Formula & Symmetry & System & Functional & Remark & Result & observed \\
\hline
3R-tantalum(IV) selenide & R3m, No. 160 & - & HSE06+D3(BJ) & - & electronic DOS in a window of about ±0.4 eV centered on the Fermi energy 0.528 states/eV per atom & - \\
TiCoPtGa & R3m, No. 160 & neutral vacant gallium site, 32-atom supercell, elemental reference states & DFT (r2SCAN) & - & defect formation energy 3.22 eV & - \\
Fr₂AgAuCl₆ & I4/mmm, No. 139 & - & PET-MAD-S 1.6 (machine-learned potential) & - & Hill-averaged shear modulus G_H 16.14 GPa; VRH-averaged elastic modulus E 40.94 GPa; elastic stiffness coefficient c11 54.69 GPa; elastic stiffness coefficient c12 25.61 GPa; elastic stiffness coefficient c13 12.58 GPa; elastic stiffness coefficient c33 55.31 GPa & - \\
Ta₄Pd & Fmmm, No. 69 & - & DFT-PBEsol & - & mean atomic volume 17.0 Å³ per atom & - \\
RhPd3Au5 & Imm2 & - & MACE-MPA-0 (machine-learned potential) & - & ΔE_f 0.00 eV/atom & - \\
Fe25Ir2 & R3m & far pair & hybrid DFT (HSE06) & doubtful: it includes the strain energy of another functional's geometry & pair interaction energy (negative = attractive) 1.581 eV & - \\
Y₂PtZn₅ & P2₁/m, No. 11 & neutral zinc-on-platinum antisite, 32-atom simulation cell & HISS & - & electronic DOS in a window of about ±0.4 eV centered on the Fermi energy 0.396 states/eV per atom & - \\
Cu2PdCo4Ni & P4/mmm & - & v2-sregTM & - & electronic DOS in a window of about ±0.4 eV centered on the Fermi energy 0.942 states/eV per atom; spin polarization near the Fermi level -66.24 %; maximum local spin moment 1.845 Bohr magnetons & - \\
Ta₅TiIn₂ & I4/mmm, No. 139 & - & hybrid DFT (HSE06) & - & theoretical band-gap energy 0.00 eV & - \\
Ni3ZnC & Pm-3m & Ge substituting for C, 1 in 8 & DFT (r2SCAN) & - & substitution energy E_sub 1.39 eV & - \\
LaCu₂GaGe(100) slab & P4/nmm, No. 129 & 4.2 Å thick & DFT-PBEsol & - & surface energy 1.41 J m-2 & - \\
germanium(II) telluride & P3m1, No. 156 & 2D form, 2L & vdW-DF-C09 & doubtful & E_vac − E_CBM 4.25 eV & GeTe (R3m): electron affinity 4.2 eV (2e+20 carriers per cm³, from Al-Al2O3-GeTe junction, tunnelling) \\
ZrPt₂S₂Se₄ & Cm, No. 8 & substitutional antimony impurity at the sulfur site (next to 1 Pt and 2 Zr), 12.5% Sb-doped & r²SCAN0 & doubtful: the k-mesh, or the interpolation on it, may be too coarse & theoretical widest gap in the density of states around E_F 1.223 eV; theoretical energy of the lowest unoccupied state relative to the highest occupied state 1.223 eV & - \\
UFe₅Si₃ & P4/mmm, No. 123 & neutral vacant iron site (14-fold site), 36-atom simulation cell & DFT (r2SCAN) & doubtful & electronic DOS in a window of about ±0.4 eV centered on the Fermi energy 0.703 states/eV per atom; spin polarization near the Fermi level -32.53 %; total magnetic moment per cell 13.44 Bohr magnetons; maximum local spin moment 2.627 Bohr magnetons & - \\
FeNi₂ & - & (001)-oriented film, approximately 9 Å thick & DFT-PBEsol & - & workfunction 4.82 eV & - \\
MgSnFeF6 & C2 & (100) surface, 5.3 Å film & HSE12s & - & net spin moment 0.44 μB per atom & - \\
Cs₄RbCuO₂Se & P4/mmm, No. 123 & substitutional potassium impurity at the rubidium site, 1 in every 4 substituted & hybrid DFT (HSE06) & - & theoretical widest gap in the density of states around E_F 2.045 eV; theoretical energy of the lowest unoccupied state relative to the highest occupied state 2.045 eV & - \\
TlHBr2 & - & (100) film, about 7 Å thick (on the ordered crystal's own axes), with I for the outermost Br & DFT-PBEsol & - & E_vac − E_CBM 3.29 eV & - \\
Ba₂LaRuO₆ & P1̄, No. 2 & - & r²SCAN+rVV10 & not the ground state & maximum local spin moment 1.812 Bohr magnetons & ordered moment 1.96 μB (powder, for Ru, neutron diffraction) \\
GeSi₁₁ & R3, No. 146 & - & evGW@r²SCAN & - & theoretical widest gap in the density of states around E_F 0.995 eV; theoretical energy of the lowest unoccupied state relative to the highest occupied state 0.995 eV & - \\
RuCuAl₄ & - & (100)-oriented film, approximately 12 Å thick & DFT (r2SCAN) & doubtful & electronic DOS in a window of about ±0.2 eV centered on the Fermi energy 0.371 states/eV per atom & - \\
BaMg₂As₂(100) slab & I4/mmm, No. 139 & 4.3 Å thick & DFT (r2SCAN) & - & VBM depth below vacuum 3.82 eV & - \\
μ-Ta₆Co₇(101̄1) slab & - & 4.1 Å thick & DFT (r2SCAN) & - & electronic DOS in a window of about ±0.2 eV centered on the Fermi energy 1.138 states/eV per atom & - \\
Cd₆ZnSTe₆ & P1, No. 1 & substitutional gallium impurity at the cadmium site (site 3 of 6), 1 in every 12 substituted & hybrid DFT (HSE06) & - & theoretical widest gap in the density of states around E_F 1.162 eV; theoretical energy of the lowest unoccupied state relative to the highest occupied state 0.000 eV & - \\